At the AM05 level, AlHfNiZn (P6_3mc) shows a volume of 14.9 Å³ per atom.

According to PET-OMat-S (machine-learned potential), Al3BN4 (P-43m) has a volume of 9.4 Å³ per atom.

According to DFT-LDA, Cu2V3 (I4/mmm) has a volume of 12.0 Å³ per atom.

At the r2SCAN meta-GGA level, MoNTi (Pmn2_1) shows a volume of 12.0 Å³ per atom.

According to SOGGA, GeNbTi (P-62m) has a volume of 16.0 Å³ per atom.

According to r²SCAN+rVV10, NbS8Ta2V (Pmm2) has a volume of 19.4 Å³ per atom.

At the HSE06 hybrid DFT level, C4MoNb2Ta (Pmm2) shows a volume of 10.8 Å³ per atom.

At the HSE06+D3(BJ) level, Cu2S3TeV (Cm) (-0.75% equibiaxial strain in (001)) shows a volume of 20.1 Å³ per atom.

Measurements on unstrained Fe3Ga (Pm-3m) find a volume of 12.45 Å³/atom (diffraction). At the vdW-DF2 level, L12 Fe3Ga (Pm-3m) (-1% biaxial strain in the (001) plane) shows a volume of 12.9 Å³ per atom.

According to mBEEF, LiNaPRb (R3m) has a volume of 28.1 Å³ per atom.

According to DFT (PBEsol), Ba3P2S8 (R-3m) has a volume of 24.4 Å³ per atom.

At the HSE06 hybrid DFT level, PbSi5Sn2 (P-42m) (-2.25% strain applied along the [001] axis) shows a volume of 25.4 Å³ per atom.

In the lab, HfSi (Pnma) shows a volume of 16.97 Å³/atom (diffraction). At the DFT-LDA level, HfSi (Cmcm) shows a volume of 16.3 Å³ per atom.

According to HSE06 hybrid DFT, Al2LiNi (Fm-3m) has a volume of 12.4 Å³ per atom.

According to GFN1-xTB (tight binding), As2Ga3InP2 (P3m1) (at a pressure of 1 GPa) has a volume of 23.3 Å³ per atom.

At the DFT (PBEsol) level, CuNiTa (P6_3/mmc) shows a volume of 13.2 Å³ per atom.

According to r²SCAN-L, Be2Bi3PSi2 (C2) has a volume of 24.2 Å³ per atom.

At the PET-MAD-S 1.6 (machine-learned potential) level, Ag3Ca2 (P-3m1) shows a volume of 26.9 Å³ per atom.

At the SCAN+rVV10 level, Zn2SnSeS3 (Cm) shows a volume of 22.8 Å³ per atom.

According to mBEEF, Ir4P4Se3Te (R3) has a volume of 16.5 Å³ per atom.

According to DFT (PBEsol), AsCaLaSe (R3m) has a volume of 27.3 Å³ per atom.

Experiment gives unstrained CaO (Fm-3m) a volume of 13.91 Å³/atom (diffraction). According to DFT-LDA, CaO (-0.8% equibiaxial strain in (111)) has a volume of 12.9 Å³ per atom.

When BaSn2 (P-3m1) is measured, the volume is 34.65 Å³/atom (293 K, diffraction). According to HSE06 hybrid DFT, BaSn2 (P-3m1) has a volume of 35.7 Å³ per atom.

According to mBEEF, C2GeSi (P-4m2) (+1% equibiaxial strain in (001)) has a volume of 11.1 Å³ per atom.